[DFT-HSE06] AgZn2GaS4, (100) film, about 11 Å thick ({110} on the underlying tetragonal axes), with Te for the outermost S: calculated band gap = 1.89 eV
[vdW-DF2] Ag6Al (space group C2/m), (001) surface, 6.3 Å film: calculated band gap = 0.00 eV
[DFT-r2SCAN] Br4 F2 Rb2 V1 (space group I4/mmm, No. 139): calculated band gap = 1.18 eV
[DFT-HSE06] Ag2 Au1 In1 (space group I4/mmm, No. 139), (100) slab, 8.2 Å film: calculated band gap = 0.00 eV
[DFT-HSE06] InGaTe, (11-20) film, about 8 Å thick, with Sc for the outermost In: calculated band gap = 0.00 eV
[DFT-PBEsol] KCdAs (space group P4/nmm): calculated band gap = 0.18 eV
[DFT-r2SCAN] Al1 Ga1 N2 Ti4 (space group P-6m2, No. 187), (11-20) slab, 5.9 Å film: calculated band gap = 0.00 eV
[TM] Heusler HfNi2Al, (110) slab, 4.3 Å film: calculated band gap = 0.00 eV [experiment: bulk HfNi2Al (Fm-3m): band gap 0 eV (a metal, no gap)]
[DFT (LDA)] Au1 Ba1 Mg2 (space group Cmcm, No. 63): calculated band gap = 0.00 eV
[v2-sregTM] Ca1 P1 Pt1 (space group P-6m2, No. 187): calculated band gap = 0.00 eV
[vdW-DF] ordered ReS0.5Te1.5 (space group P-1, No. 2), 2D sheet, 2 layers: calculated band gap = 0.85 eV
[HSEsol] ordered Mg0.5Cd0.5S (space group Pna2_1, No. 33): calculated band gap = 3.18 eV
[HISS+SOC] Cs2 S3 Te1 Y2 (space group P3m1, No. 156), (11-20) slab, 8.3 Å film: calculated band gap = 3.02 eV
[DFT-r2SCAN] Hf1 Pd1 Sb1 (space group Pnma, No. 62): calculated band gap = 0.00 eV
[DFT-HSE06] ordered Mg0.2Cd0.8Se (space group Cm, No. 8), (010) slab, 4.3 Å film: calculated band gap = 2.98 eV
[r²SCAN+rVV10] Ag1 Al1 (space group P6_3/m, No. 176): calculated band gap = 0.00 eV
[r²SCAN+D3(BJ)-ATM] Ba1 F6 Os1 (space group R-3, No. 148), (11-20) slab, 11.2 Å film: calculated band gap = 0.34 eV
[DFT-HSE06] Ba1 O4 Pb1 V1 (space group Cmcm, No. 63) (remark: doubtful): calculated band gap = 0.76 eV
[DFT-r2SCAN] Zr2Ni3CuGa2 (space group P3m1), (11-20) surface, 10.2 Å film: calculated band gap = 0.00 eV
[PBEsol+DMFT] FeTi2Si2 (space group P4/mbm), (100) surface, 6.0 Å film: calculated band gap = 0.00 eV
[DFT-HSE06] Ag2 F8 Pd1 Sn1 (space group P-1, No. 2): calculated band gap = 2.86 eV
[DFT-r2SCAN] Ru2CoCuAl4, (110) film, about 8 Å thick, with Ag for the outermost Al: calculated band gap = 0.00 eV
[DFT-PBEsol] Cu3 Ni4 Ti1 (space group I4/mmm, No. 139), (100) slab, 9.1 Å film: calculated band gap = 0.00 eV
[MGGAC] Bi1 Mg5, (10-10)-oriented film, about 8 Å thick ({11-20} on the underlying hexagonal axes): calculated band gap = 0.00 eV
[HISS] YNbAsO (space group P4/nmm), (100) surface, 5.9 Å film: calculated band gap = 0.00 eV
[DFT-r2SCAN] Mn2 Ni1 Pt6 (space group Fmmm, No. 69), (001) slab, 17.4 Å film (remark: not the ground state): calculated band gap = 0.00 eV
[DFT-HSE06] Cd1 Cl6 Sn1 (space group R-3, No. 148), (10-10) slab, 9.0 Å film: calculated band gap = 2.80 eV
[DFT-HSE06] TiAu2Zn2 (space group Cmcm), (001) surface, 6.5 Å film: calculated band gap = 0.00 eV
[DFT-HSE06] Nb2CuZn3 (space group P63/mmc), (10-10) surface, 13.0 Å film: calculated band gap = 0.00 eV
[DFT-PBEsol] Ge2 S1 Sb4 Te7 (space group Pm, No. 6), 2D sheet, 1 layer: calculated band gap = 0.54 eV
[r²SCAN+SOC] LaRu2SiAs (space group I4mm), (100) surface, 6.3 Å film: calculated band gap = 0.00 eV
[DFT-PBEsol] CrB (space group Cmcm), (100) surface, 7.2 Å film: calculated band gap = 0.00 eV [experiment: bulk CrB (orthorhombic, Bf type, Cmcm): band gap 0 eV (metallic, no gap)]